First-principles data

compound, space group, method, result, measured
corundum-type In2O3, "R-3c, #167", r²SCANh, ΔE_f -1.83 eV per atom, "formation enthalpy -925.92 kJ/mol (α, 298 K)"
Ca3Ga2O6(100) surface, "I4/mmm, #139", r²SCAN+rVV10, surface energy γ 1.15 J/m2, -
Dy6Fe2In, "Immm, #71", r²SCAN, G-modulus 27 GPa; elastic modulus (E) 70 GPa, -
ZrSiTe4, "Cmc21, #36", vdW-DF3-opt2, ΔE_f -0.49 eV per atom, -
AgIn5S8(100) surface, "F-43m, #216", r²SCAN, surface energy γ 0.38 J/m2, -
KCdScTe3(041) surface, "Cmcm, #63", r²SCAN+rVV10, surface energy γ 0.40 J/m2, -
YMg2Au3, P-3m1, r²SCAN, ΔE_f -0.73 eV per atom, -
Ga2SiS, "I-42d, #122", DD-RSH-CAM with spin-orbit coupling, calculated E_gap 2.11 eV, -
Ag3TaS4, P-43m, r²SCAN, magnetic moment per atom 0.00 μB per atom, -
orthorhombic LaScO3, "Pnma, #62", "HSE06, on the structure from r²SCAN, of the electrons alone, at long wavelengths", Δn (HSE06) 0.037; HSE06 refractive index 2.074, "LaScO3 (Pnma): refractive index 2.11 (film, ellipsometry at 400 nm)"
La2Rh2Sn, C2/c, "the Boltzmann equation for a metal (r²SCAN, scaled by Ziman's formula, with PBEsol's spin-orbit correction)", "electrical resistivity due to phonon scattering at 77 K in the Ziman approximation, using r2SCAN with any correction for spin-orbit interaction 36.27 μΩ-cm", -
Sc2Sn5, Pmmn, "r²SCAN, for the best-conducting or the mean polarisation", energy ħω_pl of the lowest plasma resonance (highest-conductivity or mean polarisation) 14.26 eV, -